Calculated properties

Co5 Cu1 Ru1 (I4mm) by PBEsol → mean atomic volume 10.9 Å^3/atom
SbB2NAs2 (Imm2), at 1 GPa by rev-vdW-DF2 → mean atomic volume 15.2 Å^3/atom
C28H14I2N4 (P-1) by rVV10 → mean atomic volume 11.1 Å^3/atom
Ca2SnO4 (Pnma) by r2SCAN → mean atomic volume 15.7 Å^3/atom; vs experiment: Ca2SnO4 (Pbam): volume = 13.02 Å³/atom (diffraction)
La1 N4 Rb2 Re1 (I-4) by HSE06 → mean atomic volume 21.8 Å^3/atom
CaPbTe2 (P4/mmm) by PET-MAD-S 1.6 (machine-learned potential) → mean atomic volume 33.8 Å^3/atom
Hf2 Pt1 Se6 (R-3) by HSE06+D3 → mean atomic volume 24.6 Å^3/atom
Ge3 La4 O2 Sn1 Y4 (Amm2) by PBEsol → mean atomic volume 24.2 Å^3/atom
brownmillerite Sr2In2O5 (Ima2), -0.5% [010] uniaxial strain by r2SCAN → mean atomic volume 15.7 Å^3/atom; vs experiment: unstrained Sr2In2O5 (Ima2): volume = 15.46 Å³/atom (diffraction)
Fe8RuNi (P3m1) by PBEsol → mean atomic volume 10.3 Å^3/atom
Ag2 Ba1 O3 Se1 Si1 (Cmm2) by PET-MAD-S 1.6 (machine-learned potential) → mean atomic volume 17.8 Å^3/atom
Ag2 Al1 In1 S2 Se1 Te1 (P1) by PET-MAD-S 1.6 (machine-learned potential) → mean atomic volume 25.8 Å^3/atom